Simulation summary

| Formula | Symmetry | measured | Method | Remark | Result |
|---|---|---|---|---|---|
| Zr8CN2 | C2/m | - | PBEsol | without LO-TO splitting | highest Γ-point phonon frequency 627 cm⁻¹ |
| B1 NdP | - | volume = 24.72 Å³/atom (diffraction) | PET-OMat-S (machine-learned potential) | - | volume per atom 26 Å³/atom |